When monoclinic Ge2P2S6 (Pc, monoclinic) is calculated with r²SCAN + SOC, the r²SCAN bandgap including SOC is 2.37 eV. We ran r²SCAN + SOC on triclinic ordered SnSe0.5S1.5 (P-1, triclinic) and found that its r²SCAN bandgap including SOC is 1.12 eV. We ran r²SCAN + SOC on orthorhombic Ta2MgS4 (Imm2, orthorhombic) and found that its r²SCAN bandgap including SOC is 0.24 eV. When rhombohedral ordered Na0.5Li0.5GeCl3 (R3, rhombohedral) is calculated with r²SCAN + SOC, the r²SCAN bandgap including SOC is 3.97 eV. We ran r²SCAN + SOC on monoclinic Ba2CN2ICl (Cm, monoclinic) and found that its r²SCAN bandgap including SOC is 4.39 eV. We ran r²SCAN + SOC on C18H18BNO (P-1) and found that its r²SCAN bandgap including SOC is 2.80 eV. We ran r²SCAN + SOC on monoclinic TiAsO4F (C2/c, monoclinic) and found that its r²SCAN bandgap including SOC is 3.26 eV. We ran r²SCAN + SOC on triclinic C14H8Cl4N2OS (P-1, triclinic) and found that its r²SCAN bandgap including SOC is 3.01 eV. When monoclinic Pb2TlCs2F7 (C2/m, monoclinic) is calculated with r²SCAN + SOC, the r²SCAN bandgap including SOC is 3.08 eV. We ran r²SCAN + SOC on hexagonal Al12CaO19 (P63/mmc, hexagonal) and found that its r²SCAN bandgap including SOC is 5.42 eV. In experiments on HgI2 (P42/nmc), the band gap is 2.13 eV. We ran r²SCAN + SOC on α-HgI2 (P42/nmc) and found that its r²SCAN bandgap including SOC is 1.20 eV. We ran r²SCAN + SOC on K2BaSb2O7 (I4/mmm) and found that its r²SCAN bandgap including SOC is 0.83 eV. When tetragonal Au2ZnO4 (I41/a, tetragonal) is calculated with r²SCAN + SOC, the r²SCAN bandgap including SOC is 1.66 eV. We ran r²SCAN + SOC on rhombohedral PbAg2SrBr6 (R-3, rhombohedral) and found that its r²SCAN bandgap including SOC is 2.81 eV. We ran r²SCAN + SOC on C6H18N2O10Te2V2 (P21/c) and found that its r²SCAN bandgap including SOC is 3.20 eV. When Tl3(HSeO4)(SeO4) (Cm) is calculated with r²SCAN + SOC, the r²SCAN bandgap including SOC is 3.86 eV.